We ran r²SCAN on delafossite AgAlO2 [R-3m] and found that its minimum optical phonon frequency ω_min at the Γ point (imaginary modes negative) is 95.74 cm^-1, its average electronic part of the relative permittivity is 5.312, its direction-averaged n(0) is 2.305 and its Δn (n_e − n_o) is -0.100.
When AlTaO4 [I41md, no. 109] is calculated with PBEsol, the theoretical smallest valence-to-conduction band gap at the same k-point is 2.636 eV.
When trigonal Se [P3121, no. 152] (+1.5% uniaxial strain along [1-100], other dimensions held) is calculated with MS-B86bl, the theoretical smallest valence-to-conduction band gap at the same k-point is 1.863 eV. In experiments on unstrained Se (P3221), the smallest direct gap is 1.95 eV (at an unstated temperature).
When PbBiVO5 [P-1, no. 2] (at 5 GPa) is calculated with PBEsol (remark: without LO-TO splitting), the highest phonon wavenumber at q = 0 (without LO–TO splitting) is 855 cm^-1.
We ran SevenNet-l3i5 (machine-learned potential) on Li4AgAu3O4 [C2/m, no. 12] and found that its shear modulus (VRH average) is 20.77 GPa, its E_VRH is 56.30 GPa, its polycrystalline Poisson's ratio ν (Hill average) is 0.355, its polycrystalline P-wave velocity is 3.334 km/s, its v_t (polycrystal) is 1.579 km/s and its Θ_D (elastic) is 224.2 K.
We ran N12 on Zn3Hg2Te5 [R3m] (remark: doubtful: the gap is so narrow that the bands may be crossed or inverted) and found that its theoretical smallest valence-to-conduction band gap at the same k-point is 0.136 eV.
When Ni3S [Cmcm, no. 63] (+3% biaxial strain in the (001) plane) is calculated with PBEsol (remark: without LO-TO splitting), the highest phonon wavenumber at q = 0 (without LO–TO splitting) is 426 cm^-1.
When Na2YSbSe4 [P2/m, no. 10] is calculated with MS2 (remark: doubtful: it includes the strain energy of another functional's geometry), the formation energy is -1.25 eV/atom.